Calculated properties

wurtzite aluminium antimonide (P63mc) / DFT (PBEsol) / formation energy -0.10 eV per atom [observed: AlSb (F-43m): formation enthalpy -50.4 kJ/mol]
BaCaF2Cl2 (P4mm), under uniaxial strain of +0.8% in the [001] direction / SevenNet-0 (machine-learned potential) / energy relative to the unstrained cell 0.142 meV/atom / uniaxial stress, positive in tension 0.277 GPa